{"compound": "Y2Si2O7", "space_group": "P21/m", "system": "+2% biaxial strain in the (001) plane", "method": "hybrid DFT (HSE06)", "theoretical E_g (direct) [eV]": 7.027}
{"compound": "H2CdF4", "space_group": "C2/m", "system": "at 7.5 GPa", "method": "DSH", "theoretical E_g (direct) [eV]": 10.72}
{"compound": "MgZnGa2Al2O8", "space_group": "Imm2", "system": "-0.5% biaxial strain in the (001) plane", "method": "PBE0", "theoretical E_g (direct) [eV]": 6.201, "median energy of optical transitions [eV]": 14.20}
{"compound": "Rh4Sb4SeS3", "space_group": "R3", "method": "SCAN0", "theoretical energy gap [eV]": 2.35}
{"compound": "MgZnIn4Se8", "space_group": "R3m", "method": "hybrid DFT (HSE06)", "electron effective mass m* [m_0]": 0.08}
{"compound": "ordered InSb0.5As0.5", "space_group": "P-6m2", "method": "AM05", "density of states N(E) averaged over approximately E_F ± 0.4 eV [states/eV per atom]": 0.456}
{"compound": "CaYB2O6", "space_group": "R-3", "method": "OFR2", "cell volume per atom [Å3/atom]": 12.2}
{"compound": "CrTiSiC3", "space_group": "P3m1", "system": "on the lattice of WTiSiC3", "method": "DFT (r2SCAN)", "average nearest-neighbor distance ⟨d_NN⟩ [angstrom]": 1.955, "avg. NN distance at the Cr site (4 neighbors) [angstrom]": 1.985}
{"compound": "ordered Hf0.5Zr0.5C", "space_group": "P-3m1", "method": "WC", "remark": "doubtful: it includes the strain energy of another functional's geometry", "configurational energy (P63/mmc ordering taken as zero) [meV atom⁻¹]": 5.512}
{"compound": "MoNi7", "space_group": "P-6m2", "method": "DFT (PBEsol)", "density of states N(E) averaged over approximately E_F ± 0.2 eV [states/eV per atom]": 1.174, "VRH shear modulus G [GPa]": 93.22, "VRH-averaged elastic modulus E [GPa]": 248.1, "c11 [GPa]": 389.7, "c12 [GPa]": 188.3, "c13 [GPa]": 154.8}
{"compound": "B-Ta2O5", "system": "+1.5% biaxial strain in the (001) plane", "method": "evGW0@r2SCAN", "theoretical E_g (direct) [eV]": 5.010, "lab value": "unstrained Ta2O5 (Amm2): band gap 4.0 eV (powder, diffuse reflectance)"}
{"compound": "ordered HgSe0.2Te0.8", "space_group": "I-4m2", "system": "+5.4% shear strain between [001] and [110]", "method": "DFT (r2SCAN)", "average nearest-neighbor distance ⟨d_NN⟩ [angstrom]": 2.792, "minimum first-shell coordination distance d_min of Se [angstrom]": 2.703, "maximum first-shell bond length around selenium [angstrom]": 2.747}
{"compound": "CaRhFeAsP", "space_group": "Imm2", "method": "MS2", "theoretical energy gap [eV]": 0.00}
{"compound": "Ti4Ru2NiAl9", "space_group": "P4mm", "method": "hybrid DFT (HSE06)", "c33 [GPa]": 199.8, "c44 [GPa]": 102.8, "Poisson's ratio (Hill)": 0.296, "speed of sound (longitudinal, polycrystalline) [km/s]": 6.864, "transverse wave speed c_T in a polycrystalline solid [km/s]": 3.692, "Debye temperature from elastic wave velocities [K]": 501.0}
{"compound": "Rb2Cu6SnGe", "space_group": "R3m", "method": "DFT (r2SCAN)", "formation enthalpy [eV atom⁻¹]": 0.19}
{"compound": "TaVO4", "space_group": "Pmn21", "method": "DFT (PBEsol)", "cell volume per atom [Å3/atom]": 11.0}